1. GeO2 in Pnma: r2SCAN+rVV10 formation energy from the elements -1.8 eV/atom; vs experiment: GeO2 (amorphous): formation enthalpy -128.4 kcal/mol, or -1.856 eV/atom (298 K)
2. Rb2V2HCl5 in Amm2: r2SCAN+U+rVV10 formation energy from the elements -1.6 eV/atom
3. monoclinic BBaClO2 in P21: r2SCAN+rVV10 K0 46 GPa
4. monoclinic CoMnP8 in C2: r2SCAN+rVV10 average volume per atom 15 Å³/atom
5. rhombohedral lanthanum ferrite (LaFeO3) in R-3: r2SCAN+U formation energy from the elements -2.6 eV/atom; vs experiment: LaFeO3 (Pnma): formation enthalpy -1351 kJ/mol (compiled experimental thermochemistry)
6. orthorhombic Cr2CsF6 in F222: r2SCAN+U magnetic moment per atom 0.0 μ_B/atom
7. monoclinic FeLu2Na2O5 in C2/m: r2SCAN+U maximum local magnetic moment 3.28 Bohr magnetons, saturation magnetic polarisation Js 0.00 T, ferromagnetic stabilization energy relative to the lowest competing magnetic order -58 meV per magnetic atom
8. tetragonal CrNaSe in P4/nmm: r²SCAN ρ_calc 4.18 g/cm^3, E_compound − E_competing phases 179 meV per atom, atomisation energy per atom 3.10 eV/atom